{"compound": "Zn₂AuInSn₂Te₈", "space_group": "P222", "method": "r2SCAN+rVV10", "lattice thermal conductivity along a at 300 K by the Boltzmann equation in r2SCAN [W/(m K)]": 1.18, "lattice thermal conductivity along b at 300 K by the Boltzmann equation in r2SCAN [W/(m K)]": 1.05, "lattice thermal conductivity along c at 300 K by the Boltzmann equation in r2SCAN [W/(m K)]": 0.97, "free path beyond which half of the heat is carried at 300 K by the Boltzmann equation in r2SCAN [nm]": 24.6, "mean lattice thermal conductivity with one isotope of each element at 300 K by the Boltzmann equation in r2SCAN [W/(m K)]": 1.08, "share of the heat-carrying phonons' scattering that is by four-phonon collisions at 300 K by the Boltzmann equation in r2SCAN [%]": 19.0}
{"compound": "Cs₂PbGe", "space_group": "R3", "method": "r²SCAN", "lattice thermal conductivity along a at 300 K by the Boltzmann equation in r2SCAN [W/(m K)]": 0.17, "lattice thermal conductivity along b at 300 K by the Boltzmann equation in r2SCAN [W/(m K)]": 0.17, "lattice thermal conductivity along c at 300 K by the Boltzmann equation in r2SCAN [W/(m K)]": 0.17, "free path beyond which half of the heat is carried at 300 K by the Boltzmann equation in r2SCAN [nm]": 22.1, "mean lattice thermal conductivity with one isotope of each element at 300 K by the Boltzmann equation in r2SCAN [W/(m K)]": 0.17, "share of the heat-carrying phonons' scattering that is by four-phonon collisions at 300 K by the Boltzmann equation in r2SCAN [%]": 12.0}
{"compound": "Ag₂MgGeTe₄", "space_group": "Pc", "method": "r²SCAN", "lattice thermal conductivity along a at 300 K by the Boltzmann equation in r2SCAN [W/(m K)]": 0.79, "lattice thermal conductivity along b at 300 K by the Boltzmann equation in r2SCAN [W/(m K)]": 0.67, "lattice thermal conductivity along c at 300 K by the Boltzmann equation in r2SCAN [W/(m K)]": 0.83, "free path beyond which half of the heat is carried at 300 K by the Boltzmann equation in r2SCAN [nm]": 57.2, "mean lattice thermal conductivity with one isotope of each element at 300 K by the Boltzmann equation in r2SCAN [W/(m K)]": 0.77, "share of the heat-carrying phonons' scattering that is by four-phonon collisions at 300 K by the Boltzmann equation in r2SCAN [%]": 26.1}
{"compound": "Al7Sn2GeSiSb7", "space_group": "P3m1", "method": "r2SCAN+rVV10", "lattice thermal conductivity along a at 300 K by the Boltzmann equation in r2SCAN [W/(m K)]": 40.37, "lattice thermal conductivity along b at 300 K by the Boltzmann equation in r2SCAN [W/(m K)]": 40.37, "lattice thermal conductivity along c at 300 K by the Boltzmann equation in r2SCAN [W/(m K)]": 30.64, "free path beyond which half of the heat is carried at 300 K by the Boltzmann equation in r2SCAN [nm]": 546.6, "mean lattice thermal conductivity with one isotope of each element at 300 K by the Boltzmann equation in r2SCAN [W/(m K)]": 39.07, "share of the heat-carrying phonons' scattering that is by four-phonon collisions at 300 K by the Boltzmann equation in r2SCAN [%]": 16.0}
{"compound": "In4TeSe2", "space_group": "Pnnm", "method": "r2SCAN+rVV10", "remark": "without scattering by electrons", "lattice thermal conductivity along a at 300 K by the Boltzmann equation in r2SCAN [W/(m K)]": 0.44, "lattice thermal conductivity along b at 300 K by the Boltzmann equation in r2SCAN [W/(m K)]": 0.59, "lattice thermal conductivity along c at 300 K by the Boltzmann equation in r2SCAN [W/(m K)]": 1.07, "mean lattice thermal conductivity with one isotope of each element at 300 K by the Boltzmann equation in r2SCAN [W/(m K)]": 0.70, "lattice thermal conductivity in its best direction at 300 K by the Boltzmann equation in r2SCAN [W/(m K)]": 1.07}
{"compound": "Ba₂SiSb₄", "space_group": "Cm", "method": "r²SCAN", "remark": "without scattering by electrons; metallic, and in good metals electrons carry most of the heat; the lattice part leaves out scattering by electrons, so may be too high", "lattice thermal conductivity along a at 300 K by the Boltzmann equation in r2SCAN [W/(m K)]": 1.01, "lattice thermal conductivity along b at 300 K by the Boltzmann equation in r2SCAN [W/(m K)]": 2.40, "lattice thermal conductivity along c at 300 K by the Boltzmann equation in r2SCAN [W/(m K)]": 1.79, "mean lattice thermal conductivity with one isotope of each element at 300 K by the Boltzmann equation in r2SCAN [W/(m K)]": 1.73, "lattice thermal conductivity in its best direction at 300 K by the Boltzmann equation in r2SCAN [W/(m K)]": 2.40}
{"compound": "Cu₃Au₃Ta₂Se₈", "space_group": "R3m", "method": "r²SCAN", "lattice thermal conductivity along a at 300 K by the Boltzmann equation in r2SCAN [W/(m K)]": 0.66, "lattice thermal conductivity along b at 300 K by the Boltzmann equation in r2SCAN [W/(m K)]": 0.66, "lattice thermal conductivity along c at 300 K by the Boltzmann equation in r2SCAN [W/(m K)]": 0.33, "free path beyond which half of the heat is carried at 300 K by the Boltzmann equation in r2SCAN [nm]": 27.7, "mean lattice thermal conductivity with one isotope of each element at 300 K by the Boltzmann equation in r2SCAN [W/(m K)]": 0.55, "share of the heat-carrying phonons' scattering that is by four-phonon collisions at 300 K by the Boltzmann equation in r2SCAN [%]": 25.1}
{"compound": "Ga₃VO₇", "space_group": "R3m", "method": "r²SCAN", "lattice thermal conductivity along a at 300 K by the Boltzmann equation in r2SCAN [W/(m K)]": 4.24, "lattice thermal conductivity along b at 300 K by the Boltzmann equation in r2SCAN [W/(m K)]": 4.24, "lattice thermal conductivity along c at 300 K by the Boltzmann equation in r2SCAN [W/(m K)]": 3.92, "free path beyond which half of the heat is carried at 300 K by the Boltzmann equation in r2SCAN [nm]": 22.1, "mean lattice thermal conductivity with one isotope of each element at 300 K by the Boltzmann equation in r2SCAN [W/(m K)]": 4.15, "share of the heat-carrying phonons' scattering that is by four-phonon collisions at 300 K by the Boltzmann equation in r2SCAN [%]": 29.8}
{"compound": "RuIn₃", "space_group": "P4₂/mnm", "method": "r²SCAN", "lattice thermal conductivity along a at 300 K by the Boltzmann equation in r2SCAN [W/(m K)]": 3.99, "lattice thermal conductivity along b at 300 K by the Boltzmann equation in r2SCAN [W/(m K)]": 3.99, "lattice thermal conductivity along c at 300 K by the Boltzmann equation in r2SCAN [W/(m K)]": 3.33, "free path beyond which half of the heat is carried at 300 K by the Boltzmann equation in r2SCAN [nm]": 49.2, "mean lattice thermal conductivity with one isotope of each element at 300 K by the Boltzmann equation in r2SCAN [W/(m K)]": 3.79, "share of the heat-carrying phonons' scattering that is by four-phonon collisions at 300 K by the Boltzmann equation in r2SCAN [%]": 7.0, "observed": "thermal conductivity = 2 W/(m K) (polycrystal, 290 K, steady state), thermal conductivity = 5.5 W/(m K) (300 K, less the electrons' part, lattice part)"}
{"compound": "Mg₂SnGeN₄", "space_group": "Pmn2₁", "method": "r²SCAN", "lattice thermal conductivity along a at 300 K by the Boltzmann equation in r2SCAN [W/(m K)]": 58.99, "lattice thermal conductivity along b at 300 K by the Boltzmann equation in r2SCAN [W/(m K)]": 42.26, "lattice thermal conductivity along c at 300 K by the Boltzmann equation in r2SCAN [W/(m K)]": 54.98, "free path beyond which half of the heat is carried at 300 K by the Boltzmann equation in r2SCAN [nm]": 390.2, "mean lattice thermal conductivity with one isotope of each element at 300 K by the Boltzmann equation in r2SCAN [W/(m K)]": 57.51, "share of the heat-carrying phonons' scattering that is by four-phonon collisions at 300 K by the Boltzmann equation in r2SCAN [%]": 2.1}
{"compound": "ZnBeTe₂", "space_group": "P4̄m2", "method": "r2SCAN+rVV10", "lattice thermal conductivity along a at 300 K by the Boltzmann equation in r2SCAN [W/(m K)]": 22.65, "lattice thermal conductivity along b at 300 K by the Boltzmann equation in r2SCAN [W/(m K)]": 22.65, "lattice thermal conductivity along c at 300 K by the Boltzmann equation in r2SCAN [W/(m K)]": 18.86, "free path beyond which half of the heat is carried at 300 K by the Boltzmann equation in r2SCAN [nm]": 119.4, "mean lattice thermal conductivity with one isotope of each element at 300 K by the Boltzmann equation in r2SCAN [W/(m K)]": 23.41, "share of the heat-carrying phonons' scattering that is by four-phonon collisions at 300 K by the Boltzmann equation in r2SCAN [%]": 11.6}
{"compound": "GaAl₃N₄", "space_group": "Cm", "method": "r²SCAN", "lattice thermal conductivity along a at 300 K by the Boltzmann equation in r2SCAN [W/(m K)]": 126.48, "lattice thermal conductivity along b at 300 K by the Boltzmann equation in r2SCAN [W/(m K)]": 173.15, "lattice thermal conductivity along c at 300 K by the Boltzmann equation in r2SCAN [W/(m K)]": 140.45, "free path beyond which half of the heat is carried at 300 K by the Boltzmann equation in r2SCAN [nm]": 569.5, "mean lattice thermal conductivity with one isotope of each element at 300 K by the Boltzmann equation in r2SCAN [W/(m K)]": 150.92, "share of the heat-carrying phonons' scattering that is by four-phonon collisions at 300 K by the Boltzmann equation in r2SCAN [%]": 1.9}
{"compound": "Cu₂Ga₂Se₃S", "space_group": "C2", "method": "r²SCAN", "lattice thermal conductivity along a at 300 K by the Boltzmann equation in r2SCAN [W/(m K)]": 7.33, "lattice thermal conductivity along b at 300 K by the Boltzmann equation in r2SCAN [W/(m K)]": 6.82, "lattice thermal conductivity along c at 300 K by the Boltzmann equation in r2SCAN [W/(m K)]": 6.71, "free path beyond which half of the heat is carried at 300 K by the Boltzmann equation in r2SCAN [nm]": 175.0, "mean lattice thermal conductivity with one isotope of each element at 300 K by the Boltzmann equation in r2SCAN [W/(m K)]": 7.05, "share of the heat-carrying phonons' scattering that is by four-phonon collisions at 300 K by the Boltzmann equation in r2SCAN [%]": 12.6}
{"compound": "ZrSn₂Se₄", "space_group": "R3̄m", "method": "r2SCAN+rVV10", "remark": "without scattering by electrons; metallic, and in good metals electrons carry most of the heat; the lattice part leaves out scattering by electrons, so may be too high", "lattice thermal conductivity along a at 300 K by the Boltzmann equation in r2SCAN [W/(m K)]": 6.41, "lattice thermal conductivity along b at 300 K by the Boltzmann equation in r2SCAN [W/(m K)]": 6.41, "lattice thermal conductivity along c at 300 K by the Boltzmann equation in r2SCAN [W/(m K)]": 0.42, "mean lattice thermal conductivity with one isotope of each element at 300 K by the Boltzmann equation in r2SCAN [W/(m K)]": 4.58, "lattice thermal conductivity in its best direction at 300 K by the Boltzmann equation in r2SCAN [W/(m K)]": 6.41}
{"compound": "CuGa₃P₂Se₂", "space_group": "P4̄m2", "method": "r²SCAN", "lattice thermal conductivity along a at 300 K by the Boltzmann equation in r2SCAN [W/(m K)]": 12.40, "lattice thermal conductivity along b at 300 K by the Boltzmann equation in r2SCAN [W/(m K)]": 12.40, "lattice thermal conductivity along c at 300 K by the Boltzmann equation in r2SCAN [W/(m K)]": 6.71, "free path beyond which half of the heat is carried at 300 K by the Boltzmann equation in r2SCAN [nm]": 163.6, "mean lattice thermal conductivity with one isotope of each element at 300 K by the Boltzmann equation in r2SCAN [W/(m K)]": 10.71, "share of the heat-carrying phonons' scattering that is by four-phonon collisions at 300 K by the Boltzmann equation in r2SCAN [%]": 13.3}
{"compound": "chalcopyrite ZnSnP₂", "space_group": "I4̄2d", "method": "r²SCAN", "lattice thermal conductivity along a at 300 K by the Boltzmann equation in r2SCAN [W/(m K)]": 37.85, "lattice thermal conductivity along b at 300 K by the Boltzmann equation in r2SCAN [W/(m K)]": 37.85, "lattice thermal conductivity along c at 300 K by the Boltzmann equation in r2SCAN [W/(m K)]": 38.68, "free path beyond which half of the heat is carried at 300 K by the Boltzmann equation in r2SCAN [nm]": 404.9, "mean lattice thermal conductivity with one isotope of each element at 300 K by the Boltzmann equation in r2SCAN [W/(m K)]": 43.50, "share of the heat-carrying phonons' scattering that is by four-phonon collisions at 300 K by the Boltzmann equation in r2SCAN [%]": 15.0, "observed": "thermal conductivity = 4.2 W/(m K) (polycrystal, 300 K, flash thermal diffusivity)"}